At the GGA-PBE level, cubic barium zirconate (starting from the Pm-3m structure) shows a G_VRH of 91.41 GPa, an aggregate Young's modulus Y (VRH) of 227.6 GPa, a second-order elastic constant C11 of 288.4 GPa, a second-order elastic constant C12 of 78.87 GPa and a second-order elastic constant C44 of 83.44 GPa. When it is measured, the shear modulus is 97.2 GPa (polycrystal, 96% dense, 298 K) and the Young's modulus is 240.5 GPa (polycrystal, 96% dense, 298 K).
At the r²SCAN level, Ag2H6SeSO10 (P1) shows a G_VRH of 7.15 GPa, an aggregate Young's modulus Y (VRH) of 19.98 GPa, a Poisson's ratio from the Hill-averaged bulk and shear moduli of 0.396, a polycrystalline longitudinal sound velocity of 3.441 km/s and a polycrystalline shear wave velocity of 1.426 km/s.
According to MACE-MPA-0 (machine-learned potential), Ta2Mo2Ge3Si5 (Amm2) has a G_VRH of 137.2 GPa, an aggregate Young's modulus Y (VRH) of 333.3 GPa, a Poisson's ratio from the Hill-averaged bulk and shear moduli of 0.215, a polycrystalline longitudinal sound velocity of 6.603 km/s, a polycrystalline shear wave velocity of 3.980 km/s and a θD^el of 536.4 K.
At the GGA-PBEsol level, zirconium titanate (ZrTiO4) (R-3m, no. 166) shows a G_VRH of 100.5 GPa, an aggregate Young's modulus Y (VRH) of 267.3 GPa, a second-order elastic constant C11 of 391.3 GPa, a second-order elastic constant C12 of 166.6 GPa and a second-order elastic constant C13 of 225.2 GPa. Measurements on ZrTiO4 (alloy, Pbcn) find a Young's modulus of 161 GPa (impulse excitation on ceramics of several porosities).
At the rigid-ion Morse (force field) level, Ba2CaTi3O9 (P-3m1) shows a G_VRH of 89.50 GPa, an aggregate Young's modulus Y (VRH) of 227.7 GPa, a second-order elastic constant C11 of 313.5 GPa, a second-order elastic constant C12 of 105.7 GPa, a second-order elastic constant C13 of 81.73 GPa and a second-order elastic constant C33 of 331.8 GPa.
According to PET-OMAD-S (machine-learned potential), Al7GaP4As4 (Pmm2, no. 25) has a G_VRH of 38.66 GPa and an aggregate Young's modulus Y (VRH) of 99.08 GPa.
At the r²SCAN+D3(BJ) level, Au2ScGaO4 (P-3m1, no. 164) shows a G_VRH of 50.05 GPa, an aggregate Young's modulus Y (VRH) of 136.4 GPa, a second-order elastic constant C11 of 233.2 GPa, a second-order elastic constant C12 of 93.61 GPa and a second-order elastic constant C13 of 116.4 GPa.
According to revPBE, MgHgZnO3 (P3m1, no. 156) has a G_VRH of 28.32 GPa, an aggregate Young's modulus Y (VRH) of 78.54 GPa, a second-order elastic constant C11 of 156.6 GPa, a second-order elastic constant C12 of 90.90 GPa, a second-order elastic constant C13 of 83.09 GPa and a second-order elastic constant C33 of 217.9 GPa.
At the PET-OMat-S (machine-learned potential) level, RuCoNi2Si8 (P4mm, no. 99) shows a G_VRH of 45.36 GPa, an aggregate Young's modulus Y (VRH) of 123.7 GPa, a second-order elastic constant C11 of 203.3 GPa, a second-order elastic constant C12 of 105.5 GPa, a second-order elastic constant C13 of 137.4 GPa and a second-order elastic constant C33 of 196.8 GPa.
According to LDA, GaBP2 (P-6m2, no. 187) has a G_VRH of 29.40 GPa, an aggregate Young's modulus Y (VRH) of 75.46 GPa, a second-order elastic constant C11 of 265.8 GPa, a second-order elastic constant C12 of 131.0 GPa and a second-order elastic constant C13 of 5.22 GPa.
At the GGA-PBEsol level, AgGaO2 (R-3m) (on the lattice of AgInO2) shows a G_VRH of 18.79 GPa, an aggregate Young's modulus Y (VRH) of 50.42 GPa, a second-order elastic constant C11 of 63.12 GPa, a second-order elastic constant C12 of 46.41 GPa, a second-order elastic constant C13 of 18.55 GPa and a second-order elastic constant C33 of 217.1 GPa.
According to PET-OMAD-S (machine-learned potential), Pd3Hg (Pm-3m, no. 221) has a G_VRH of 33.84 GPa, an aggregate Young's modulus Y (VRH) of 94.78 GPa, a second-order elastic constant C11 of 175.7 GPa, a second-order elastic constant C12 of 150.2 GPa, a second-order elastic constant C44 of 63.61 GPa and a Poisson's ratio from the Hill-averaged bulk and shear moduli of 0.401.
According to SevenNet-l3i5 (machine-learned potential), Sc2InAlO6 (R3, no. 146) has a G_VRH of 80.24 GPa, an aggregate Young's modulus Y (VRH) of 208.3 GPa, a second-order elastic constant C11 of 306.5 GPa, a second-order elastic constant C12 of 141.8 GPa, a second-order elastic constant C13 of 105.9 GPa and a second-order elastic constant C33 of 243.5 GPa.
At the PET-OMAD-S (machine-learned potential) level, SnHgSeTe (P4/mmm, no. 123) shows a G_VRH of 20.13 GPa, an aggregate Young's modulus Y (VRH) of 53.61 GPa, a second-order elastic constant C11 of 68.91 GPa, a second-order elastic constant C12 of 47.19 GPa, a second-order elastic constant C13 of 30.35 GPa and a second-order elastic constant C33 of 133.8 GPa.
At the GFN1-xTB (tight binding) level, Sn3Ge4Si3 (Cm, no. 8) shows a G_VRH of 27.95 GPa, an aggregate Young's modulus Y (VRH) of 73.76 GPa, a Poisson's ratio from the Hill-averaged bulk and shear moduli of 0.320, an empirically estimated Vickers hardness of 4.220 GPa, a polycrystalline longitudinal sound velocity of 4.737 km/s and a polycrystalline shear wave velocity of 2.440 km/s.
According to MACE-MPA-0 (machine-learned potential), Zn2InSc3O8 (R-3m, no. 166) has a G_VRH of 64.08 GPa, an aggregate Young's modulus Y (VRH) of 168.2 GPa, a second-order elastic constant C11 of 251.6 GPa, a second-order elastic constant C12 of 109.5 GPa, a second-order elastic constant C13 of 95.03 GPa and a second-order elastic constant C33 of 243.9 GPa.